Formula; Space group; Functional; Formation energy [eV per atom]; observed
Na3AgSn2O6; C2/m; HSE06; -1.51; -
NbTiBiO6; Pna21; r2SCAN; -2.63; -
ZrCaN2; R-3m; r2SCANh; -1.78; -
Ti2CaN3; P-3m1; revTPSS; -1.59; -
Na2Zn2Se3; C2/c; r2SCAN+rVV10; -1.02; -
ZrHf2N4; Fd-3m; r2SCAN; -1.84; -
Ag4Hg3Sn2Se9; P1; HSE06+D3; -0.26; -
Nd4O4Se3; Amm2; r2SCAN; -3.02; -
Zn2NBr; Pnma; r2SCAN+rVV10; -0.52; -
YFe2Ga; Pmma; r2SCAN; -0.29; -
VMnCuO4; Cmcm; r2SCAN+U; -1.93; -
η-Zn2Mg; -; r2SCAN+rVV10; -0.16; formation enthalpy -32.7 kJ/mol (298 K, tin solution calorimetry)
lithium iodide; P63mc; r2SCAN+rVV10; -1.36; LiI (Fm-3m): formation enthalpy -1.41 eV/atom (single crystal, 298 K)
Ga5As3Te3; Pmm2; r2SCAN+rVV10; -0.39; -
In2Zn2O5; R3m; r2SCAN; -1.66; -
Ca4CuGa3; Pmm2; r2SCAN+rVV10; -0.41; -
BiIn2Se; P-3m1; r2SCAN+rVV10; -0.25; -
AuNa5O3; C2/m; r2SCAN; -1.23; -
ZrIn15As16; I-42m; r2SCAN+rVV10; -0.35; -
Ca7Zr4TiO16; Cm; r2SCAN; -3.42; -
Sc5Sb3; P63/mcm; r2SCAN+rVV10; -0.98; Sc5Sb3 (Pnma): formation enthalpy -763.2 kJ/mol (powder, 298 K, high-temperature direct synthesis calorimetry)
cubic perovskite lead(II) zirconate; -; B3LYP; -2.65; -
ternary skutterudite Ge3Ir2S3; -; r2SCAN+rVV10; -0.59; -
Na2Ge3P3; C2/m; r2SCAN; -0.33; -
Mn7GeN2; P4/mmm; r2SCAN+rVV10; -0.38; -
Sc5AsTe5; C2/m; r2SCAN+rVV10; -1.45; -
TlAg3Cu4Al8Te16; I-4; HSEsol; -0.43; -
FeMoTa4; Cmmm; r2SCAN; -0.09; -
Nb3TaTe8; P-6m2; r2SCAN+rVV10; -0.51; -
TmScB2O6; R-3; r2SCAN; -3.34; -
Ti2ON2; P1; HSE06; -2.02; -
SnCo7Si16; Fm-3m; r2SCAN; -0.23; -